Computed values

At the PBEsol+U level, ZnCoF4 (Cmmm) shows a largest single-site spin moment (m_max) of 2.785 Bohr magnetons. According to PBE, PbNiCl4 (No. 12) (under biaxial strain of -1.5% in the (100) plane) has a largest single-site spin moment (m_max) of 1.472 Bohr magnetons. At the r2SCAN level, CdCoGaO4 (No. 62) shows a largest single-site spin moment (m_max) of 0.000 Bohr magnetons. At the HSE06+D3(BJ) level, Cs4RhPtF12 (No. 164) shows a largest single-site spin moment (m_max) of 0.647 Bohr magnetons. At the PBE level, Ca3Ni2Zn2Si4 (No. 164) shows a largest single-site spin moment (m_max) of 0.000 Bohr magnetons. At the LDA (VWN)+U level, CdNiO2 (No. 166) (+2.4% equibiaxial strain in (0001), other strain components zero) shows a largest single-site spin moment (m_max) of 1.765 Bohr magnetons. At the r2SCAN level, RbVGe3O8 (No. 8) shows a largest single-site spin moment (m_max) of 1.770 Bohr magnetons. At the r2SCAN level, NaFeZn3F9 (No. 188) shows a largest single-site spin moment (m_max) of 3.740 Bohr magnetons. According to PBEsol, Na4RuIrO6 (No. 5) (+1.5% [100] uniaxial strain) has a largest single-site spin moment (m_max) of 1.498 Bohr magnetons, a ΔE vs. the undeformed cell of 1.147 meV per atom and a uniaxial tensile stress (negative in compression) of 2.371 GPa. According to AM05+U, VCuBr2F (No. 10) has a largest single-site spin moment (m_max) of 2.715 Bohr magnetons. According to PBE+U, Cs4Cr2O5 (C2/c) has a largest single-site spin moment (m_max) of 2.810 Bohr magnetons. At the LDA (VWN) level, NaMnH3 (No. 221) (remark: not the ground state) shows a largest single-site spin moment (m_max) of 3.644 Bohr magnetons. At the PBE level, rutile-type CoF2 (under biaxial strain of -1.5% in the (001) plane) shows a largest single-site spin moment (m_max) of 2.629 Bohr magnetons. As measured, unstrained CoF2 (P42/mnm) has an ordered moment of 2.57 μB (for Co, at a low temperature). At the PBE+U level, K2MnV2O7 (P-421m) shows a largest single-site spin moment (m_max) of 4.550 Bohr magnetons. According to r2SCAN, CaAgCrF6 (No. 163) has a largest single-site spin moment (m_max) of 2.870 Bohr magnetons. At the PBE+U level, Pb2ZrMnO6 (No. 99) shows a largest single-site spin moment (m_max) of 3.100 Bohr magnetons. At the PBE+U level, InV4AlO8 (No. 12) shows a largest single-site spin moment (m_max) of 2.410 Bohr magnetons. At the PBE level, Sr2GaMnO5F (No. 47) (remark: not the ground state) shows a largest single-site spin moment (m_max) of 2.362 Bohr magnetons. According to PBE, Ca2Mn5Co12 (No. 166) has a largest single-site spin moment (m_max) of 1.320 Bohr magnetons. According to PBE+U, CoNbF6 (P42/mcm) has a largest single-site spin moment (m_max) of 2.750 Bohr magnetons. At the LDA level, NiPS3 (No. 12) (+2.25% [100]/[010] shear strain) shows a largest single-site spin moment (m_max) of 0.953 Bohr magnetons. Measurements on unstrained NiPS3 (monoclinic layered honeycomb, C2/m) find an ordered moment of 1.05 μB (for Ni, quoted from earlier experiment). At the PBE level, Y2Ni3P5 (Ibam) shows a largest single-site spin moment (m_max) of 0.000 Bohr magnetons. According to HSE06, spinel V3O4 (under biaxial strain of +2.4% in the (001) plane) has a largest single-site spin moment (m_max) of 2.252 Bohr magnetons. According to PBEsol, EuZrS2F2 (No. 99) has a largest single-site spin moment (m_max) of 6.416 Bohr magnetons.